DFT results

C18H24N6O6S2 (P-1) by r2SCAN+rVV10 → gap slope with pressure -103 meV/GPa, calculated gap slope with log volume 1.70 eV, calculated least direct gap slope with log volume 1.73 eV, hydrostatic bulk modulus 16.4 GPa
CaZnP2O7 (P21/c) by r2SCAN → gap slope with pressure 41.3 meV/GPa, calculated gap slope with log volume -3.00 eV, calculated least direct gap slope with log volume -3.00 eV, hydrostatic bulk modulus 72.7 GPa
CsFe(SO4)2 (P-3) by r2SCAN+U → gap slope with pressure 35.4 meV/GPa, calculated gap slope with log volume -0.99 eV, calculated least direct gap slope with log volume -0.99 eV, log moment slope with log volume 0.00, hydrostatic bulk modulus 28.1 GPa
SrTe2O6 (P312) by r2SCAN → gap slope with pressure 3.3 meV/GPa, calculated gap slope with log volume -0.25 eV, calculated least direct gap slope with log volume 0.40 eV, hydrostatic bulk modulus 76.1 GPa
SrIn2F6 (C2/c) by r2SCAN → gap slope with pressure 51.7 meV/GPa, calculated gap slope with log volume -0.62 eV, calculated least direct gap slope with log volume -1.71 eV, hydrostatic bulk modulus 12.1 GPa
La2PdS3 (C2/c) by r2SCAN+rVV10 → gap slope with pressure 30.0 meV/GPa, calculated gap slope with log volume -1.77 eV, calculated least direct gap slope with log volume -1.77 eV, hydrostatic bulk modulus 58.9 GPa
ordered Ga1.5Al0.5O3 (P-1) by r2SCAN → gap slope with pressure 42.8 meV/GPa, calculated gap slope with log volume -8.01 eV, calculated least direct gap slope with log volume -7.88 eV, hydrostatic bulk modulus 187 GPa
LaMgAuTe3 (P21/m) by r2SCAN+rVV10 → gap slope with pressure -69.0 meV/GPa, calculated gap slope with log volume 2.89 eV, calculated least direct gap slope with log volume 2.91 eV, hydrostatic bulk modulus 41.9 GPa
Y2NiB4O10 (P21/c) by r2SCAN+U → gap slope with pressure 10.3 meV/GPa, calculated gap slope with log volume -2.13 eV, calculated least direct gap slope with log volume -2.12 eV, log moment slope with log volume -0.02, hydrostatic bulk modulus 208 GPa
barium chromate (Cmcm) by r2SCAN → gap slope with pressure -18.4 meV/GPa, calculated gap slope with log volume 0.80 eV, calculated least direct gap slope with log volume 0.80 eV, hydrostatic bulk modulus 43.5 GPa; vs experiment: BaCrO4 (Pnma): bulk modulus = 53.3 GPa (powder, synchrotron X-ray diffraction in a diamond-anvil cell with helium)
ordered W0.75Mo0.25Te0.5Se1.5 (P-6m2) by r2SCAN+rVV10 → gap slope with pressure -54.6 meV/GPa, calculated gap slope with log volume 2.08 eV, calculated least direct gap slope with log volume -1.77 eV, hydrostatic bulk modulus 38.2 GPa
MgTiRhGa (F-43m) by r2SCAN → gap slope with pressure 14.6 meV/GPa, calculated gap slope with log volume -2.08 eV, calculated least direct gap slope with log volume -2.15 eV, hydrostatic bulk modulus 142 GPa
C12H12Cl4Cu2N6 (C2/c) by r2SCAN+rVV10 → gap slope with pressure -23.6 meV/GPa, calculated gap slope with log volume 0.24 eV, calculated least direct gap slope with log volume 0.13 eV, log moment slope with log volume 0.04, hydrostatic bulk modulus 10.1 GPa
Na3Mg2SbS6 (C2/m) by r2SCAN → gap slope with pressure 3.9 meV/GPa, calculated gap slope with log volume -0.19 eV, calculated least direct gap slope with log volume -0.97 eV, hydrostatic bulk modulus 49.2 GPa
Tl2SrCr2O8 (R-3m) by r2SCAN → gap slope with pressure -153 meV/GPa, calculated gap slope with log volume 6.15 eV, calculated least direct gap slope with log volume 5.97 eV, hydrostatic bulk modulus 40.1 GPa
KNiGa2(PO4)3·2H2O (C2/c) by r2SCAN+U → gap slope with pressure 33.6 meV/GPa, calculated gap slope with log volume -2.56 eV, log moment slope with log volume -0.02, hydrostatic bulk modulus 76.3 GPa
La2TeS2 (P-3m1) by r2SCAN+rVV10 → gap slope with pressure -1.7 meV/GPa, calculated gap slope with log volume 0.10 eV, calculated least direct gap slope with log volume 0.24 eV, hydrostatic bulk modulus 58.7 GPa
Sr2CrF8 (C2/m) by r2SCAN+U → gap slope with pressure -4.4 meV/GPa, calculated gap slope with log volume 0.27 eV, calculated least direct gap slope with log volume 0.25 eV, log moment slope with log volume 0.07, hydrostatic bulk modulus 62.1 GPa
Ca6N3HBr2 (P-3m1) by r2SCAN → gap slope with pressure -8.6 meV/GPa, calculated gap slope with log volume 0.50 eV, calculated least direct gap slope with log volume 0.50 eV, hydrostatic bulk modulus 57.5 GPa
Sr2MgP2 (Cmc21) by r2SCAN+rVV10 → gap slope with pressure -24.2 meV/GPa, calculated gap slope with log volume 1.17 eV, calculated least direct gap slope with log volume 0.54 eV, hydrostatic bulk modulus 48.2 GPa
PbCdO3 (Pnma) by r2SCAN → gap slope with pressure 24.9 meV/GPa, calculated gap slope with log volume -3.60 eV, calculated least direct gap slope with log volume -3.72 eV, hydrostatic bulk modulus 144 GPa
Ca3Fe2(SeO3)6 (R-3c) by r2SCAN+U → gap slope with pressure -5.6 meV/GPa, calculated gap slope with log volume 0.30 eV, calculated least direct gap slope with log volume -0.29 eV, log moment slope with log volume 0.00, hydrostatic bulk modulus 54.1 GPa
C8H16CuN8Pt (P-1) by r2SCAN+rVV10 → gap slope with pressure -18.9 meV/GPa, calculated gap slope with log volume 0.25 eV, calculated least direct gap slope with log volume 0.68 eV, hydrostatic bulk modulus 13.3 GPa
C12H15NO4 (P-1) by r2SCAN+rVV10 → gap slope with pressure -114 meV/GPa, calculated gap slope with log volume 1.22 eV, calculated least direct gap slope with log volume 1.18 eV, hydrostatic bulk modulus 10.7 GPa
CoVAsO6 (P-31c) by r2SCAN+U → gap slope with pressure -19.4 meV/GPa, calculated gap slope with log volume 2.88 eV, calculated least direct gap slope with log volume 3.48 eV, log moment slope with log volume 0.06, hydrostatic bulk modulus 148 GPa
C20H14N2 (P-1) by r2SCAN+rVV10 → gap slope with pressure -42.0 meV/GPa, calculated gap slope with log volume 0.46 eV, calculated least direct gap slope with log volume 0.21 eV, hydrostatic bulk modulus 10.9 GPa
Mg14MnVO16 (P4/mmm) by r2SCAN+U → gap slope with pressure 39.9 meV/GPa, calculated gap slope with log volume -6.68 eV, log moment slope with log volume 0.07, hydrostatic bulk modulus 167 GPa
Y2CuInS4 (Cmcm) by r2SCAN → gap slope with pressure -79.7 meV/GPa, calculated gap slope with log volume 4.57 eV, calculated least direct gap slope with log volume 4.08 eV, hydrostatic bulk modulus 57.3 GPa
LaCuMgSe3 (P21/m) by r2SCAN → gap slope with pressure -12.2 meV/GPa, calculated gap slope with log volume 0.69 eV, calculated least direct gap slope with log volume 0.35 eV, hydrostatic bulk modulus 56.4 GPa
C8H10FeN4O6S2 (P-1) by r2SCAN+rVV10 → gap slope with pressure -21.3 meV/GPa, calculated gap slope with log volume 0.62 eV, calculated least direct gap slope with log volume 0.57 eV, log moment slope with log volume -0.01, hydrostatic bulk modulus 29.0 GPa
BaMgVF6 (P-31c) by r2SCAN+U → gap slope with pressure 30.1 meV/GPa, calculated gap slope with log volume -1.98 eV, calculated least direct gap slope with log volume -2.02 eV, log moment slope with log volume 0.01, hydrostatic bulk modulus 65.7 GPa
C16H28Cl2N4PdS2 (P-1) by r2SCAN+rVV10 → gap slope with pressure -17.7 meV/GPa, calculated gap slope with log volume 0.20 eV, calculated least direct gap slope with log volume 0.05 eV, hydrostatic bulk modulus 11.1 GPa